First-principles data

We ran HSE06 on Cs2LiNbS4 [Fddd] and found that its calculated minimum direct energy gap is 3.31 eV. We ran r²SCAN on BaBeTe2 [C2/c] and found that its cell volume per atom is 32.0 A^3/atom. When monoclinic Ag3AsCl6 [C2/m] is calculated with r²SCAN, the net spin moment is 0.00 Bohr magnetons per atom. When monoclinic Ac2MgO6Ti [C2/m] is calculated with r²SCAN, the formation enthalpy is -3.57 eV/atom. We ran r²SCAN+rVV10 on orthorhombic Br3CsPb and found that its B0 is 19 GPa. When Br3CsPb (Pnma) is measured, the bulk modulus is 15 GPa (orange 3D perovskite, single crystal, high-pressure single-crystal XRD). When monoclinic AsFeP [P2/m] is calculated with r²SCAN, the calculated minimum direct energy gap is 0.73 eV. When tetragonal As2CsMn2 [I4/mmm] is calculated with r²SCAN, the crystal density is 4.91 g/cm^3, the E_compound − E_competing phases is -22 meV atom⁻¹, the cohesive energy Ec is 3.20 eV/atom and the D(EF) is 0.65 per eV per atom. We ran r²SCAN+U+rVV10 on monoclinic CrO6Ra2W [C2/m] and found that its cell volume per atom is 14.1 A^3/atom. We ran r²SCAN on Si3O4BrCl3 [C2] and found that its ε_elec from r2SCAN is 2.11. We ran r²SCAN+U+rVV10 on spinel CoMn2O4 and found that its crystal density is 5.12 g/cm^3 and its E_compound − E_competing phases is -26 meV atom⁻¹. We ran r²SCAN+U+rVV10 on CaMnO3 [Pnma] and found that its cell volume per atom is 10.2 A^3/atom. We ran PBEsol, quasi-harmonic to first order on tetragonal Ba4Bi2O [I4mm] and found that its direction-averaged linear CTE at room temperature from PBEsol is 14.2 ×10⁻⁶ K⁻¹, its average linear thermal expansion coefficient from 300 to 1000 K calculated with PBEsol is 14.4 ×10⁻⁶ K⁻¹, its GGA-PBEsol mean Grüneisen coefficient at room temperature is 1.23 and its αV BT (300 K, PBEsol) is 1.37 MPa/K. We ran r²SCAN+rVV10 on trigonal Ca2Cl3MnP [P3m1] and found that its net spin moment is 0.00 Bohr magnetons per atom. We ran r²SCAN+rVV10 on orthorhombic Br2Sn [Pnma] and found that its crystal density is 4.67 g/cm^3, its E_compound − E_competing phases is 26 meV atom⁻¹ and its cohesive energy Ec is 2.95 eV/atom. In experiments on it, the density is 4.92 g/cm³ and the cohesive energy is 2.71 eV per atom (heats of formation). When tetragonal BeCuHf3Os2 [I4mm] is calculated with r²SCAN, the cell volume per atom is 16.1 A^3/atom. We ran PBE on Tb4Nb2O11 [P2] (remark: 4f moments left out) and found that its net spin moment is 0.00 Bohr magnetons per atom. We ran r²SCAN on tetragonal As4CaFe4Rb [P4/mmm] and found that its net spin moment is 0.00 Bohr magnetons per atom. We ran r²SCAN+U on orthorhombic F5FeNi2O [Pmn21] (remark: the magnetic order is undecided) and found that its net spin moment is 0.00 Bohr magnetons per atom. We ran r²SCAN+rVV10 on orthorhombic BaH2O2 [Imm2] and found that its formation enthalpy is -1.85 eV/atom. In experiments on BaH2O2 (phase not stated), the formation enthalpy is -945 kJ/mol, or -1.96 eV/atom (298 K). When monoclinic Ag2CoF5 [C2/c] is calculated with PBEsol, the cell volume per atom is 12.8 A^3/atom. When SrBe2CrN4 [P31c] (compare: mixture) is calculated with PBEsol against the same mixture, the formation energy with respect to competing phases (PBEsol) is 53 meV atom⁻¹. When hexagonal K2S [P63/mmc] is calculated with r²SCAN, the net spin moment is 0.00 Bohr magnetons per atom. When Tl2GeTe5 [I4/mcm] is calculated with PBE, the crystal density is 6.78 g/cm^3, the E_compound − E_competing phases is 15 meV atom⁻¹, the cohesive energy Ec is 2.62 eV/atom and the D(EF) is 0.12 per eV per atom. Experiment gives Tl2GeTe5 (tetragonal, P4/mbm) a density of 7.34 g/cm³ (X-ray density). We ran HSE06 on orthorhombic LiO3Sb [Fddd] and found that its calculated minimum direct energy gap is 4.64 eV. When tetragonal AuHfNi [I4mm] is calculated with r²SCAN, the crystal density is 14.88 g/cm^3, the cohesive energy Ec is 5.36 eV/atom and the D(EF) is 0.34 per eV per atom. When trigonal Cl12Li2Mn3V2 [P312] is calculated with PBE, the cell volume per atom is 20.9 A^3/atom. When monoclinic NbO4Tb [C2/m] is calculated with r²SCAN, the cell volume per atom is 15.4 A^3/atom. Experimentally, NbO4Tb (C2/c) has a volume of 12.99 Å³/atom (296 K, diffraction). When Li3LaCrN3 [R-3] is calculated with r²SCAN, the crystal density is 4.62 g/cm^3, the E_compound − E_competing phases is 34 meV atom⁻¹ and the cohesive energy Ec is 4.20 eV/atom. We ran r²SCAN on monoclinic CCs4N2Pt [C2/m] (without spin polarization) and found that its cell volume per atom is 34.5 A^3/atom. When beta-GaS [P63/mmc] is calculated with r²SCAN, the cell volume per atom is 22.6 A^3/atom. As measured, it has a volume of 21.57 Å³/atom (diffraction). When cubic IrLiPdTi [F-43m] is calculated with r²SCAN, the formation enthalpy is -0.65 eV/atom. We ran r²SCAN on cubic BiTl [Pm-3m] and found that its formation enthalpy is 0.12 eV/atom.